{"formula": "orthorhombic GaAl2CuLa", "sg": "Fmm2", "xc": "optB88-vdW", "remark": "doubtful: it includes the strain energy of another functional's geometry", "energy of mixing from LaCuGa3 and LaCuAl3 in the I4mm structure [meV/atom]": -40.69}
{"formula": "tetragonal BeLi2SiSe4", "sg": "I-4", "xc": "TM", "volume [Å³ per atom]": 21}
{"formula": "monoclinic Al4SiGe3P4", "sg": "Cm", "xc": "PET-MAD-S 1.6 (machine-learned potential)", "formation energy [eV per atom]": -0.4}
{"formula": "orthorhombic AlWO4", "sg": "Cmmm", "case": "-2% (001) biaxial strain", "xc": "r²SCAN-L", "volume [Å³ per atom]": 10, "observed": "unstrained AlWO4 (C2/m): volume 9.78 Å³/atom (diffraction)"}
{"formula": "antiperovskite AgMn3N", "xc": "HSE06", "remark": "not the ground state", "magnetic moment [μB per atom]": 2.2}
{"formula": "rhombohedral Si5C3", "sg": "R3m", "xc": "PBEsol", "density of states within about 0.2 eV of the Fermi level [states/eV per atom]": 0.208}
{"formula": "tetragonal AlBAs2", "sg": "P-4m2", "xc": "HSE06", "lattice constant a [Å]": 3.652, "lattice constant c [Å]": 10.77, "density [g/cm³]": 4.340, "mean distance to the nearest neighbour [Å]": 2.241, "shortest distance from B to its first shell of neighbours [Å]": 2.154, "longest distance from B to its first shell of neighbours [Å]": 2.155}
{"formula": "La4Se3S3", "sg": "Pmc21", "xc": "HSE06", "density [g/cm³]": 5.542, "mean distance to the nearest neighbour [Å]": 2.941, "lattice constant a [Å]": 4.209, "lattice constant b [Å]": 16.36, "lattice constant c [Å]": 7.735, "mean distance from S to its 5 nearest neighbours [Å]": 3.025}
{"formula": "orthorhombic Mg3CdTe4", "sg": "Pmm2", "xc": "PET-OMat-S (machine-learned potential)", "shear modulus (Hill average) [GPa]": 10.64, "Young's modulus (Hill average) [GPa]": 28.85, "Poisson's ratio (Hill average)": 0.356, "longitudinal speed of sound in a polycrystal [km/s]": 3.399, "transverse speed of sound in a polycrystal [km/s]": 1.605, "elastic Debye temperature [K]": 164.4}
{"formula": "tetragonal In2Nb5Ti", "sg": "I4/mmm", "xc": "r2SCAN", "remark": "without LO-TO splitting", "highest zone-center phonon [cm⁻¹]": 243}
{"formula": "tetragonal Al2GaScN4", "sg": "P-42m", "xc": "r2SCAN", "lattice constant a [Å]": 4.515, "lattice constant c [Å]": 4.572, "density [g/cm³]": 4.004, "mean distance to the nearest neighbour [Å]": 1.938, "shortest distance from Ga to its first shell of neighbours [Å]": 1.979, "longest distance from Ga to its first shell of neighbours [Å]": 1.979}
{"formula": "monoclinic Ga2In2SbAs3", "sg": "C2", "xc": "r2SCAN", "highest zone-centre vibration of the computed cell [cm⁻¹]": 249.7, "energy of mixing from InGaAs2 and InGaSb2 in the I-42d structure [meV/atom]": 16.37}
{"formula": "tetragonal TiSrSb", "sg": "I4/mmm", "xc": "PBEsol", "bulk modulus [GPa]": 43}
{"formula": "monoclinic La2Ba2O2Se2S", "sg": "C2/m", "xc": "HSE06", "formation energy [eV per atom]": -2.7}
{"formula": "Ba2Ga4Te3Se5", "sg": "Pm", "xc": "r2SCAN", "volume [Å³ per atom]": 32}
{"formula": "monoclinic Sn2AgCuN2O2", "sg": "Pm", "xc": "MACE-MPA-0 (machine-learned potential)", "remark": "without LO-TO splitting", "highest zone-center phonon [cm⁻¹]": 712}
{"formula": "cubic TaIn3S4", "sg": "I-43m", "xc": "LDA", "lowest optical phonon at the zone centre (negative if imaginary) [cm⁻¹]": 19.36}
{"formula": "monoclinic AlGaB2N4", "sg": "Pm", "xc": "PET-OMAD-S (machine-learned potential)", "bulk modulus [GPa]": 257}
{"formula": "cubic NiMoNbTa", "sg": "F-43m", "xc": "r2SCAN", "density [g/cm³]": 11.40, "mean distance to the nearest neighbour [Å]": 2.726, "lattice constant a [Å]": 6.296, "mean distance from the Ni site to its 8 nearest neighbours [Å]": 2.726}
{"formula": "Sr3Ca3SnS8", "sg": "R-3m", "xc": "r2SCAN", "lowest optical phonon at the zone centre (negative if imaginary) [cm⁻¹]": 73.42, "mean electronic relative permittivity": 4.510, "long-wavelength refractive index (mean over directions)": 2.124}
{"formula": "Fe8Sb3As", "sg": "I4mm", "xc": "PBEsol", "energy of mixing from Fe2As and Fe2Sb in the P4/nmm structure [meV/atom]": 39.82, "Poisson's ratio (Hill average)": 0.334, "longitudinal speed of sound in a polycrystal [km/s]": 4.131, "transverse speed of sound in a polycrystal [km/s]": 2.061, "elastic Debye temperature [K]": 281.9}
{"formula": "orthorhombic NiNb2", "sg": "Fmmm", "xc": "HSEsol", "volume [Å³ per atom]": 15}
{"formula": "Hf5Cr", "sg": "P4/mmm", "xc": "PBEsol", "lowest optical phonon at the zone centre (negative if imaginary) [cm⁻¹]": 50.54}
{"formula": "L12 TiCo3", "sg": "Pm-3m", "case": "-3.6% biaxial strain in the (111) plane", "xc": "r²SCAN+rVV10", "remark": "doubtful", "density of states within about 0.2 eV of the Fermi level [states/eV per atom]": 0.811, "mean Fermi velocity [10⁵ m/s]": 2.909, "spin polarisation near the Fermi level [%]": -91.13, "largest spin moment on one atom [μB]": 1.212}